Simulation summary

Task: estimate the PBEsol0 result for tetragonal ordered PbZr₀.₅Ti₀.₅O₃ (#107).
Answer: calculated E_g (direct) 4.378 eV

Task: estimate the GGA-PBEsol result for orthorhombic indium monosulfide (#58).
Answer: calculated E_g (direct) 1.462 eV
As measured, it has a smallest direct gap of 2.44 eV (single crystal, 300 K, optical measurements).

Q: What does PBE0@PBE give for wurtzite ZnSe (P63mc)?
A: The calculated E_g (direct) is 2.928 eV.
Measurements on it find a band gap of 2.8 eV (wurtzite, 300 K, direct).

Task: estimate the HSE06@PBE result for Mg4GeSiO8 (P3m1).
Answer: calculated E_g (direct) 5.824 eV

Q: What does PBE0@PBE give for rhombohedral BiLi₇O₆ (#146)?
A: The calculated E_g (direct) is 4.556 eV.

Task: estimate the PBE0 result for monoclinic TiSiO₄ (titanium orthosilicate) (#4) (with the lattice vectors of GeSiO₄).
Answer: calculated E_g (direct) 6.444 eV

Task: estimate the r2SCAN meta-GGA result for Pb4S3Se (R-3m) (+1.5% shear strain between [1-100] and [0001]).
Answer: calculated E_g (direct) 0.746 eV

Q: What does PBE0@PBE give for trigonal BAl₂As₃ (#156)?
A: The calculated E_g (direct) is 1.832 eV.